Calculated properties

Crystal	Space group	System	Method	Average volume per atom [A^3/atom]	observed
SnNbS2	P63/mmc	-	r²SCAN	21.2	volume = 20.78 Å³/atom (diffraction)
Hg3(BO3)2	R-3c	-	r²SCAN	14.0	volume = 13.55 Å³/atom (293 K, diffraction)
Ca₂Rh₅B₄	#69	-	r²SCAN	13.6	volume = 13.54 Å³/atom (diffraction)
cubic strontium hafnate	-	-	r²SCAN	14.0	-
SrNiC₂	#38	-	r²SCAN	14.0	-
Rb₂SnO₂	#14	-	r2SCAN+rVV10	24.2	Rb2SnO2 (P212121): volume = 24.10 Å³/atom (diffraction)
Tm₂TeS₂	#71	-	r2SCAN+rVV10	28.4	-
Cs₂Pt₃Pb₅	#191	-	r²SCAN	42.9	-
Ba₂PtAu	#38	-	GGA-PBE	32.1	-
AcThB₂C₂	#2	-	r²SCAN	16.8	-
La3CuGeS7	P63	-	r²SCAN	22.9	volume = 22.41 Å³/atom (296 K, diffraction)
L21 Ni₂ZrGa	-	-	GGA-PBE	14.3	volume = 14.21 Å³/atom (diffraction)
BiGaO3	Pcca	-	r²SCAN	13.9	-
fluorite-type lutetium dihydride	-	without spin polarization	r²SCAN	10.4	LuH2 (Fm-3m): volume = 10.62 Å³/atom (diffraction)
BiMn₂O₆	#162	-	r2SCAN+U	11.1	-
LiSiON	P42/m	-	r²SCAN	10.2	-
Cs₂ThCl₆	#225	-	r2SCAN+rVV10	33.3	Cs2ThCl6 (P-3m1): volume = 33.68 Å³/atom (diffraction)
Ba₂CaC₆O₆N₆	#148	-	r²SCAN	12.4	volume = 12.32 Å³/atom (153 K, diffraction)
Ca₂DySi₃	#63	-	r²SCAN	22.8	-
PbCN₂ (lead cyanamide)	#62	-	r²SCAN	16.1	PbCN2 (Pna21): volume = 15.75 Å³/atom (diffraction)
NdCuO2	R-3m	-	r²SCAN	17.2	volume = 16.99 Å³/atom (diffraction)
MgTa₂Pt₂Sn	#115	-	r²SCAN	19.8	-
AlSBr	#24	-	r2SCAN+rVV10	26.0	-
Mg₄Cu₃Bi₄	#115	-	r²SCAN	22.7	-
Mn(OH)₂·2H₂O	#12	-	r2SCAN+rVV10	7.1	-
Ni₂Si (dinickel silicide)	#189	-	r²SCAN	10.7	Ni2Si (P63/mmc): volume = 10.51 Å³/atom (diffraction)
Ni₂Pd₂Bi₃Sb	#25	-	r²SCAN	20.5	-
Zn₃Be₂Se₅	#5	-	HSE	20.5	-
SnO₂ (tin dioxide)	#164	-	rev-vdW-DF2	13.7	SnO2 (P42/mnm): volume = 11.91 Å³/atom (diffraction)
Ni2VAl	Fm-3m	-	r²SCAN	11.9	-
Y₃Pd₂	#148	-	r²SCAN	24.5	-
NdCuOSe	#129	-	r²SCAN	17.5	-